First-principles data

Task: estimate the HSE result for bromine incorporated on the chlorine sublattice in a sheet of ScOCl (1 of 8 replaced).
Answer: energy of substitution 0.46 eV

Task: estimate the PBEsol+DMFT result for CoNi2Zn [I4/mmm].
Answer: largest long-lived d-shell local moment in the paramagnetic state 1.308 μ_B and maximum instantaneous local moment of a d shell 1.706 μ_B

Task: estimate the rev-vdW-DF2 result for Sr7PbO8 [Fm-3m].
Answer: mh* (harmonic average over directions) 0.869 m_e

Q: What does HSE give for Pb7S6Te [R-3m]?
A: The calculated widest band gap in the vicinity of the Fermi level is 0.860 eV and the calculated energy gap between occupied and unoccupied states is 0.860 eV.

Task: estimate the HISS result for a (11-20)-oriented CdZn3S4 surface [R3m] (3.9 Å thin film) (remark: doubtful: it includes the strain energy of another functional's geometry).
Answer: surface energy 0.35 J/m²

Task: estimate the GGA-PBEsol result for a neutral Sc-on-Au antisite in ScCo4Au [F-43m] (24-atom cell, from the pure elements).
Answer: energy of formation -1.04 eV

Q: What does r²SCAN give for Y2ZrSb3 [I4/mmm]?
A: The mean atomic volume is 28.0 Å3/atom.

Task: estimate the HSE result for chlorine incorporated on the selenium sublattice in Pd3Se4 [I41/amd] (1 of 16 replaced).
Answer: density of electronic states g(E) within roughly 0.4 eV on either side of the Fermi level 0.351 states/eV per atom

Task: estimate the GGA-PBEsol result for a neutral As interstitial in Ga3Al2N2As3 [Cm] (40-atom cell, from the pure elements).
Answer: energy of formation 2.30 eV

In experiments on Ga2Te5 (I4/m), the smallest direct gap is 1.36 eV (film, optical absorption corrected for scattering).
Task: estimate the HSE result for Sc substituting for Te (3-fold site) in Ga2Te5 [I4/m] (1 in 20).
Answer: calculated widest band gap in the vicinity of the Fermi level 0.595 eV, calculated energy gap between occupied and unoccupied states 0.595 eV, net spin magnetic moment per cell 1 μ_B and largest on-site spin moment 0.311 μ_B

Task: estimate the rev-vdW-DF2 result for MgZn4Se4Te [C2].
Answer: calculated band gap 1.03 eV

Task: estimate the DFT-LDA result for a (10-10)-oriented HfPdIn surface [P-62m] (6.6 Å thin film).
Answer: E_vac − EF 4.09 eV

Q: What does r²SCAN give for Y2CuGa [P4/mmm]?
A: The density of electronic states g(E) within roughly 0.2 eV on either side of the Fermi level is 0.612 states/eV per atom and the mean carrier speed at the Fermi energy is 4.001 10⁵ m/s.

Q: What does EAM (force field) give for a (010)-oriented Ta3W2Mo surface [Cmmm] (6.8 Å thin film)?
A: The surface energy is 2.14 J/m².

Task: estimate the GGA-PBEsol result for silver incorporated on the iridium sublattice in Mg3Y3Ir2Al [P31m] (1 of 6 replaced).
Answer: density of electronic states g(E) within roughly 0.4 eV on either side of the Fermi level 0.660 states/eV per atom

Task: estimate the GGA-PBEsol result for titanium incorporated on the vanadium sublattice (site 5 of 5) in V5O12 [P1] (10% Ti-doped).
Answer: calculated widest band gap in the vicinity of the Fermi level 1.609 eV and calculated energy gap between occupied and unoccupied states 0.046 eV

Task: estimate the r²SCAN+D3(BJ) result for a neutral vacant silver site in CaAg2ZnF8 [C2/m] (24-atom simulation cell, with respect to the elemental phases) (remark: doubtful: it includes the strain energy of another functional's geometry).
Answer: energy of formation 2.79 eV

Task: estimate the r²SCAN result for arsenic incorporated on the sulfur sublattice (site 4 of 4) in RbIn5S8 [C2/m] (1 of 16 replaced).
Answer: net spin magnetic moment per cell 1 μ_B and largest on-site spin moment 0.380 μ_B

Q: What does HSE06+D3 give for BiPS [P1] (remark: doubtful: the cells may differ in a second way, such as a distortion that only some of them made, so their differences needn't come from the stated change)?
A: The unit-cell edge length a is 4.504 Å, the unit cell dimension b is 5.801 Å, the lattice parameter c is 6.846 Å, the theoretical density is 5.853 g/cm3 and the average distance from Bi to its 2 nearest neighbors is 2.657 Å.

Task: estimate the rev-vdW-DF2 result for a nanosheet of SiSb2Te4 [R-3m] (1-layer-thick film).
Answer: average electron effective mass 0.09 m_e

Task: estimate the HSE result for S substituting for N (site 2 of 4) in Hf3Zr5N8 [P-1] (1 in 16) (remark: doubtful: it includes the strain energy of another functional's geometry).
Answer: energy of substitution 2.41 eV

Task: estimate the DFT-LDA result for Mg3CdTe4 [Pm-3m].
Answer: mean atomic volume 26.1 Å3/atom

Task: estimate the GGA-PBEsol result for a neutral vacant lanthanum site (next to 4 S, 1 Se and 4 Te) in a sheet of La2SeSTe4 (32-atom simulation cell, with respect to the elemental phases) (remark: doubtful).
Answer: energy of formation 6.88 eV

Q: What does GGA-PBEsol give for a neutral zinc antisite on the germanium site (3-fold site) in CaZnGe [P31m] (supercell size: 27 atoms)?
A: The density of electronic states g(E) within roughly 0.4 eV on either side of the Fermi level is 0.249 states/eV per atom.

Q: What does GGA-PBEsol give for silicon incorporated on the ruthenium sublattice in RuB2 [Pmmn] (25% Si-doped)?
A: The density of electronic states g(E) within roughly 0.4 eV on either side of the Fermi level is 0.331 states/eV per atom.

Q: What does DFT-LDA give for I substituting for S (next to 2 Cu and 2 Ge) in Cu2GeS3 [Imm2] (1 in 15)?
A: The density of electronic states g(E) within roughly 0.4 eV on either side of the Fermi level is 0.133 states/eV per atom.

Q: What does HSE03 give for Ta5Nb2Co6 [R-3m]?
A: The calculated band gap is 0.00 eV.

Task: estimate the GGA-PBEsol result for the (110) surface of CdCN2 [I-42d] (13.8 Å film).
Answer: ⟨dNN⟩ 1.454 Å, distance between the top and bottom atomic planes of the slab 11.66 Å and shortest interatomic contact 1.204 Å

Q: What does r²SCAN-L give for a neutral vacant barium site (6-fold site) in Ba2SrCr2O8 [R3m] (26-atom simulation cell, with respect to the elemental phases) (remark: doubtful: it includes the strain energy of another functional's geometry)?
A: The energy of formation is 5.92 eV.

Task: estimate the DFT-LDA result for NpSi3 [P4/mmm].
Answer: density of electronic states g(E) within roughly 0.4 eV on either side of the Fermi level 1.184 states/eV per atom and largest on-site spin moment 1.996 μ_B

Task: estimate the HSE result for Rb4IrO4 [I4/m] (remark: not the ground state).
Answer: calculated widest band gap in the vicinity of the Fermi level 2.238 eV, calculated energy gap between occupied and unoccupied states 2.238 eV and largest on-site spin moment 1.446 μ_B

Q: What does HSE12s+SOC give for CaMgAuIn [C2/m]?
A: The calculated band gap is 0.00 eV.